First-principles data

DFT-LDA predicts that VP (space group P-6m2, no. 187) (remark: doubtful: the average over energy may be far from the value at the Fermi level itself, and can even change the other way) has a density of states within about 0.4 eV of the Fermi level of 0.437 states/eV per atom.
r²SCAN predicts that Sb$_3$AlAs$_4$ (space group P3m1, no. 156) (remark: doubtful: it relaxed to a cell whose proportions differ from the given one's by over 8%) has a hole mass (harmonic mean over directions) of 0.540 m_e.
r²SCAN predicts that Pd$_5$In (space group P4/mmm, no. 123) has a density of 11.36 g/cm³, a mean distance to the nearest neighbour of 2.737 Å, a lattice constant a of 3.295 Å, a lattice constant c of 8.712 Å and a mean distance from the Pd site to its 10 nearest neighbours of 2.773 Å.
r²SCAN gives Au$_6$TeO$_6$ (space group R-3, no. 148) a volume of 15.4 Å³ per atom.
vdW-DF2 gives BaMg$_2$Ag$_4$ (space group I4/mmm, no. 139) a volume of 24.9 Å³ per atom.
r²SCAN gives YHfGe (space group P4/nmm, no. 129) a resistivity from phonons at 300 K (in the basal plane) of 39.87 μΩ cm, a resistivity from phonons at 300 K (along c) of 143.7 μΩ cm, an electron-phonon coupling constant λ of 0.371 and an electrons' mean free path at 300 K of 4.522 nm.
PBEsol+DMFT gives NiSi (space group P4/nmm, no. 129) a largest lasting moment of a d shell in the paramagnet of 0.009 μB, a largest instantaneous moment of a d shell of 0.967 μB and a mass enhancement of the quasiparticles of 1.107.
GGA-PBEsol predicts that cubic BaTiO$_3$ (space group Pm-3m, no. 221) has a volume of 12.5 Å³ per atom. As measured, it has a volume of 13.61 Å³/atom (diffraction).
BEEF-vdW predicts that ZrVS$_4$ (space group P2/m, no. 10) (remark: doubtful: it relaxed to a cell whose proportions differ from the given one's by over 8%) has a density of states within about 0.2 eV of the Fermi level of 0.528 states/eV per atom, a spin polarisation near the Fermi level of 97.64 % and a largest spin moment on one atom of 1.082 μB.
r²SCAN predicts that YO (space group P6$_3$/mmc, no. 194) has a density of states within about 0.2 eV of the Fermi level of 0.311 states/eV per atom, a Drude plasma energy (mean over directions) of 4.552 eV, a Drude plasma energy (in the basal plane) of 3.079 eV, a Drude plasma energy (along c) of 6.572 eV, a resistivity times mean free path, ρλ (mean over directions) of 14.55 10⁻¹⁶ Ω m² and a resistivity times mean free path, ρλ (in the basal plane) of 32.15 10⁻¹⁶ Ω m².
r²SCAN predicts that PtPdSi$_4$ (space group P4/mmm, no. 123) has an energy of formation of -0.28 eV per atom.
GGA-PBEsol predicts that Ba$_2$CaB$_2$Se$_5$S (space group P1, no. 1) has a bulk modulus of 37 GPa.